Simulation summary

[DFT (r2SCAN)] L12 Fe₃Ga(111) surface: adsorption energy of intact N₂ (r²SCAN) = -0.36 eV
[DFT (r2SCAN)] Hf₆C₂N₃ [P3̄1m, trigonal]: elastic shear modulus = 146 GPa, modulus of elasticity = 361 GPa
[r2SCAN+rVV10] Cs₃AgSn₄ [Pmmn, orthorhombic]: volume per atom = 43 Å³ per atom
[a Pourbaix diagram (r2SCAN, with tabulated energies of ions and oxides)] CrSi₂₃O₄₈ [P1, triclinic], pH: 7: energy above the Pourbaix hull at pH = 7 and E = 1.23 V = 0.09 eV per atom, fraction of atoms, not counting oxygen and hydrogen, that pass into solution or the gas phase at pH 7 and a potential of 1.23 V = 100 %, Pilling–Bedworth ratio for the O-containing solids formed at pH 7 and 1.23 V = 0.0